| crystal | space group | functional | remark | result | expt. |
|---|---|---|---|---|---|
| NaNi2IO6 | R3 | r2SCAN+U | - | largest atomic moment 1.70 μB; magnetisation 0.00 T; lead of parallel spins over the best other order -28 meV per magnetic atom | - |
| BaSb3O6 | R-3, No. 148 | r²SCAN | the magnetic order is undecided | largest atomic moment 0.12 μB; magnetisation 0.07 T; size of the spin polarisation at Fermi level 80 %; lead of parallel spins over the best other order 3 meV per magnetic atom | - |
| TlCrAsO6 | C2, No. 5 | r2SCAN+U | the magnetic order is undecided | largest atomic moment 1.68 μB; magnetisation 0.23 T; lead of parallel spins over the best other order 0.0 meV per magnetic atom | - |
| Sc12Ni6Al | Im-3, No. 204 | r²SCAN | the magnetic order is undecided | largest atomic moment 0.06 μB; magnetisation 0.07 T; size of the spin polarisation at Fermi level 28 %; lead of parallel spins over the best other order 2 meV per magnetic atom | - |
| ScNb2O6 | P42/mnm | r2SCAN+rVV10 | - | largest atomic moment 0.19 μB; magnetisation 0.00 T; size of the spin polarisation at Fermi level 0.00 %; lead of parallel spins over the best other order -11 meV per magnetic atom | - |
| BaNi4O8 | R-3m, No. 166 | r2SCAN+U | - | largest atomic moment 1.67 μB; magnetisation 0.00 T; lead of parallel spins over the best other order -2 meV per magnetic atom | - |
| YFe5Si3 | P4/mmm, No. 123 | r²SCAN | - | largest atomic moment 2.63 μB; magnetisation 1.15 T; size of the spin polarisation at Fermi level 20 %; lead of parallel spins over the best other order 20 meV per magnetic atom | - |
| MgMnO3 | R-3, No. 148 | r2SCAN+U | - | largest atomic moment 2.64 μB; magnetisation 0.72 T; lead of parallel spins over the best other order 2 meV per magnetic atom | ordered moment = 2.527 μB (for Mn, 3 K, powder neutron diffraction) |
| spinel zinc ferrite | Fd-3m, No. 227 | HSE06 | - | largest atomic moment 4.06 μB; magnetisation 1.55 T | ordered moment = 3 μB (single crystal, for Fe, 6 K, single-crystal neutron diffraction); ZnFe2O4 (cubic spinel, Fd-3m): saturation magnetisation = 0.289 T (film, nanostructure, 298 K, as-sputtered in 27 mTorr O2, nanocrystalline, cation-disordered) |
| Ba2LaWO6 | P4/mnc, No. 128 | r²SCAN | the magnetic order is undecided | largest atomic moment 0.32 μB; magnetisation 0.00 T; lead of parallel spins over the best other order 0.0 meV per magnetic atom | - |
| ZrMn4Ga4Al4 | I4/mmm, No. 139 | r²SCAN | - | largest atomic moment 2.79 μB; magnetisation 0.62 T; size of the spin polarisation at Fermi level 21 %; lead of parallel spins over the best other order 44 meV per magnetic atom | - |
| Fe5O7 | Cm | r2SCAN+U | - | largest atomic moment 3.92 μB; magnetisation 0.40 T; lead of parallel spins over the best other order -116 meV per magnetic atom | - |
| Zr6MnTe2 | P-62m, No. 189 | r²SCAN | - | largest atomic moment 2.75 μB; magnetisation 0.14 T; size of the spin polarisation at Fermi level 10 %; lead of parallel spins over the best other order 25 meV per magnetic atom | - |
| HfCoSn | P-62m, No. 189 | r²SCAN | - | largest atomic moment 1.24 μB; magnetisation 0.00 T; size of the spin polarisation at Fermi level 0.00 %; lead of parallel spins over the best other order -73 meV per magnetic atom | - |
| UTcC2 | Pnma, No. 62 | r²SCAN | - | largest atomic moment 0.92 μB; magnetisation 0.26 T; size of the spin polarisation at Fermi level 62 %; lead of parallel spins over the best other order 10 meV per magnetic atom | - |
| VCo4Zn3 | P4/mmm | r²SCAN | - | largest atomic moment 1.28 μB; magnetisation 0.00 T; size of the spin polarisation at Fermi level 0.00 % | - |